YPd3Ge [P4mm], +2% biaxial strain in the (001) plane by PET-MAD-S 1.6 (machine-learned potential) => average volume per atom 18.8 Å³/atom
BaSi2 [#191], under 1.5 GPa by PW91+SOC => electronic density of states near the Fermi level (within about 0.2 eV) 0.567 states/eV per atom
WO3 [#63] by r2SCAN (remark: doubtful: it includes the strain energy of another functional's geometry) => E_f -2.31 eV per atom; vs experiment: WO3 (P21/c): formation enthalpy = -842.9 kJ/mol
Sn4Cu5Ni3Ca3 [#186] by PBE => calculated band gap on the k-point mesh, which may exceed the true gap (0 if below 0.1 eV) 0.00 eV
CdBaF4 [#166] by PET-MAD-S 1.6 (machine-learned potential) => B0 76 GPa
FePbO2 [#123] by PBEsol (remark: doubtful: it includes the strain energy of another functional's geometry) => E_f -1.00 eV per atom
GeBiSbSe4 [#160] by PET-OMat-S (machine-learned potential) (remark: doubtful: it relaxed to a cell whose proportions differ from the given one's by over 8%) => lowest zone-center optical phonon frequency (negative if imaginary) 24.09 cm-1
MoHfSi [#62], sheared by +2.25% between the [100] and [010] axes by PBE => electronic density of states near the Fermi level (within about 0.4 eV) 0.432 states/eV per atom
MgTiCo6C2 [P4/mmm] by MACE-MPA-0 (machine-learned potential) => average volume per atom 10.6 Å³/atom
cubic ZnSe by PBE => B0 57 GPa; vs experiment: bulk modulus = 62 GPa (zincblende, ultrasonic)
P2O3, sheet by PBEsol => electron affinity (EA) 2.44 eV
Cd3SSe2 [#44] by PBE => average volume per atom 28.6 Å³/atom
Ge2SSe [#31], +0.8% isotropic strain within the (010) plane by rev-vdW-DF2 => directional harmonic mean hole mass ⟨1/mh*⟩⁻¹ 0.355 mₑ, strain energy per atom 0.717 meV/atom, mean in-plane normal stress in the tension-positive convention 0.742 GPa
Hf2GeSiO8 [#82], under 12 GPa by PBEsol => ΔV/V0 -4.348 %
Ga2InYO6 [#146] by mBJ => calculated direct gap Eg,dir 4.615 eV
AlScY2O6 [#187], under 3 GPa by PBEsol => ΔV/V0 -1.673 %
TaMo2TiS8 [#156] by PBE+D3(BJ) => E_f -1.11 eV per atom
HgZnSeTe [#160] by Stillinger-Weber (force field) (remark: without LO-TO splitting) => highest phonon wavenumber at q = 0 (without LO–TO splitting) 306 cm-1
Ti2ZrPb3O9 [#6] by PBE => calculated band gap Eg 2.16 eV
cubic SrSnO3 [Pm-3m] by MACE-MPA-0 (machine-learned potential) => average volume per atom 13.9 Å³/atom; vs experiment: SrSnO3 (Pnma): volume = 13.07 Å³/atom (diffraction)
oxyvanite (V3O5), -3% equibiaxial strain in (001), other strain components zero by LDA => total magnetic moment per atom 0.46 μB/atom
In2Ba [#129] by PET-OMAD-S (machine-learned potential) => average volume per atom 33.2 Å³/atom
SnSi3C4 [#156], +1.5% isotropic strain within the (0001) plane by PBE (remark: without LO-TO splitting) => highest phonon wavenumber at q = 0 (without LO–TO splitting) 863 cm-1
AlGaCo2 [#123], -0.8% isotropic strain within the (100) plane by PBEsol => average volume per atom 11.4 Å³/atom